Calculations on Nb2Se5 (I4/mmm, #139) with GGA-PBE yield an E_form of -0.33 eV atom⁻¹.

Calculations on Nb2WMoSe8 (Pmm2) (-0.75% uniaxial strain along [001]) with GFN1-xTB (tight binding) yield a density of states within about 0.4 eV of the Fermi energy of 0.559 states/eV per atom, a strain energy of 0.452 meV atom⁻¹ and a uniaxial stress σ (positive in tension) of -0.878 GPa.

With PET-OMat-S (machine-learned potential), we obtain for TaV2C2Si (P3m1) a lowest zone-centre optic mode frequency (negative when imaginary) of 66.89 1/cm.

With GGA-PBE, we obtain for ScGa2AlO6 (Cm) (at 5 GPa) a calculated minimum direct band gap of 3.064 eV.

Calculations on Ge3Si3N8 (P-6) (-0.5% uniaxial strain along [0001]) with PET-OMat-S (machine-learned potential) yield a V/N of 11.6 Å3/atom.

Calculations on Sn2CGe (P-4m2, #115) (at 6 GPa) with rev-vdW-DF2 (remark: without LO-TO splitting) yield a maximum zone-center phonon frequency (no LO-TO splitting) of 504 1/cm.

In experiments on TiPO4 (Cmcm), the volume is 11.09 Å³/atom (diffraction). Calculations on TiPO4 (Cmcm, #63) with GGA-PBEsol yield a V/N of 10.6 Å3/atom.

With GGA-PBE, we obtain for MnSe (R-3m, #166) a maximum spin magnetic moment on a single atom of 4.541 μB.

With GGA-PBE, we obtain for PbTiBa2O6 (Fm-3m, #225) a density of 7.121 g/cm^3, an average distance from each atom to its closest neighbor of 2.199 Å, a lattice parameter along the a axis of 8.357 Å and an average of the 6 shortest interatomic distances from the Pb site of 2.196 Å.

In the lab, AgCl (Fm-3m) shows a band gap of 3.25 eV (NaCl structure, indirect, at low temperature). Calculations on rock-salt AgCl (started as rocksalt) with GGA-PBE yield a calculated bandgap of 0.92 eV.

Experimentally, AlN (P63mc) has a band gap of 6.02 eV (wurtzite, 298 K). Calculations on AlN with GGA-PBE yield a calculated bandgap of 4.17 eV.

With HSE06@PBE, we obtain for AlGa7P3As5 (Pm, #6) (-1% biaxial strain in the (001) plane) a calculated bandgap of 1.83 eV.